DFT results

| crystal | symmetry | case | measured | method | remark | result |
|---|---|---|---|---|---|---|
| LaAsS3 | P21/m | - | - | r²SCAN | has imaginary modes | largest imaginary phonon frequency -57 cm-1; highest phonon frequency ω_max 407 cm-1; highest zone-centre LO frequency 406 cm-1 |
| scheelite YbPO4 | - | at 300 K | YbPO4 (I41/amd): thermal conductivity = 11.71 W/(m K) (polycrystal, 98% dense, 293 K, from thermal diffusivity and specific heat) | r²SCAN | - | lattice heat conductivity 6.5 W/(m K); lattice thermal conductivity κ_pure of isotopically pure material 6.5 W/(m K); κph with boundary scattering for 100 nm grains 4.3 W/(m K); thermal diffusivity of the lattice 2.5 mm²/s; isochoric volumetric heat capacity 2.61 MJ/(m³ K); specific-heat-weighted anharmonic phonon linewidth in percent of frequency 1.3 |
| Gd3AlCrS7 | P1 | at 600 K | - | r²SCAN | - | ω at 50% κph accumulation (100 nm grains) 35 cm-1; ω at 90% κph accumulation (100 nm grains) 89 cm-1 |
| Cu2ZnF8 | P21/c | - | - | r²SCAN | - | root-mean-square displacement of fluorine atoms along a at 298 K 0.127 Å; b-axis RMS displacement of F at 298 K 0.151 Å; √⟨u_c²⟩ of F at 298 K 0.125 Å |